DFT results

r2SCAN+D4 gives Cs3Bi2Br9 (P-3m1) a formation energy per atom of -1.42 eV/atom. As measured, Fe2O3 (R-3c) has a formation enthalpy of -822.16 kJ/mol, or -1.7042 eV/atom (298 K). PBE+D3 gives alpha-Fe₂O₃ (R3̄c, #167) a formation energy per atom of -1.30 eV/atom. In the lab, BeO (P63mc) shows a formation enthalpy of -610.9 kJ/mol (hexagonal, 293 K). r2SCAN+D4 gives alpha-BeO a formation energy per atom of -3.02 eV/atom. BLYP predicts that orthorhombic La₃LuSe₆ (Pnnm, #58) has a formation energy per atom of -2.04 eV/atom. In experiments on Mg3Cd (P63/mmc), the formation enthalpy is -22.6 kJ/mol for Mg3Cd (298 K). LDA predicts that D019 Mg₃Cd has a formation energy per atom of -0.09 eV/atom. As measured, Li2S (Fm-3m) has a formation enthalpy of -441 kJ/mol (298 K). PBE predicts that cubic Li₂S has a formation energy per atom of -1.36 eV/atom. PBE gives PrPt2 (Fd-3m) a formation energy per atom of -1.01 eV/atom. r2SCAN+rVV10 gives tetragonal spinel LiZnNbO₄ (P4₃22, #95) a formation energy per atom of -2.50 eV/atom. Measurements on K2SO4 (Pnma) find a formation enthalpy of -1437.8 kJ/mol (arcanite, 298 K). r2SCAN+rVV10 gives arcanite (K₂SO₄) a formation energy per atom of -2.10 eV/atom. PBEsol gives monoclinic Ba₂V₄Te₃O₁₈ (C2/c, #15) a formation energy per atom of -2.16 eV/atom. Experimentally, Nb3Al (Pm-3n) has a formation enthalpy of -77 kJ/mol (powder, 298 K, Knudsen effusion vapour pressure). OFR2 predicts that A15 Nb₃Al (Pm3̄n, #223) has a formation energy per atom of -0.20 eV/atom. r2SCANh gives AgAlTe2 (I-42d) a formation energy per atom of -0.49 eV/atom. PBEsol gives orthorhombic Ba₂YInSe₅ (Cmc2₁, #36) a formation energy per atom of -1.66 eV/atom. r2SCANh predicts that GdScO3 (Pnma) has a formation energy per atom of -3.83 eV/atom. revPBE predicts that tetragonal TbB₄ (P4/mbm, #127) has a formation energy per atom of -0.59 eV/atom. optB88-vdW predicts that paramelaconite (Cu₄O₃) has a formation energy per atom of -0.66 eV/atom. r²SCAN gives haydeeite (Cu₃Mg(OH)₆Cl₂) a formation energy per atom of -1.20 eV/atom. revTPSS gives orthorhombic ScSI (Pmmn, #59) a formation energy per atom of -1.73 eV/atom. r2SCAN+rVV10 predicts that orthorhombic BiNbO₄ (Pnna, #52) has a formation energy per atom of -2.35 eV/atom. PBE predicts that orthorhombic BiMg₂VO₆ (Pnma, #62) has a formation energy per atom of -2.29 eV/atom. PBE+D3 predicts that α-VIr (Cmmm) has a formation energy per atom of -0.53 eV/atom. As measured, CrOCl (Pmmn) has a formation enthalpy of -139 kcal/mol. PBE+U predicts that CrOCl (Pmmn) has a formation energy per atom of -1.93 eV/atom. In the lab, Cu2ZnSnSe4 (I-4) shows a formation enthalpy of -391.91 kJ/mol (298 K, calorimetry from elements). PBE+D3 predicts that stannite Cu₂ZnSnSe₄ has a formation energy per atom of -0.33 eV/atom. Experimentally, SrF2 (Fm-3m) has a formation enthalpy of -289 kcal/mol (298 K). PBEsol predicts that cubic SrF2 (Fm-3m) has a formation energy per atom of -3.96 eV/atom. LAK predicts that cubic Pd₂HfGa (Fm3̄m, #225) has a formation energy per atom of -0.63 eV/atom. When TiNi (Pm-3m) is measured, the formation enthalpy is -15.9 kcal/mol, or -0.345 eV/atom (CsCl type, 298 K). r²SCAN predicts that TiNi austenite has a formation energy per atom of -0.33 eV/atom. In experiments on ZrPd3 (P63/mmc), the formation enthalpy is -338 kJ/mol. r2SCAN+D3 gives Ni3Ti-type ZrPd₃ a formation energy per atom of -0.86 eV/atom. r2SCAN+D3 predicts that trigonal Rb₃Sb₂Br₉ (P3̄m1, #164) has a formation energy per atom of -1.28 eV/atom. r2SCAN+D4 predicts that orthorhombic Rb₄Ge(P₂Se₆)₂ (Pca2₁, #29) has a formation energy per atom of -0.65 eV/atom. rVV10 gives monoclinic Ag₂MoI₄O₁₄ (C2/c, #15) a formation energy per atom of -0.72 eV/atom. vdW-DF2 gives pyrite-type RhSe₂ a formation energy per atom of -0.33 eV/atom. PBE+D3 gives NaIn(TeO3)2 (Pbca) a formation energy per atom of -1.36 eV/atom.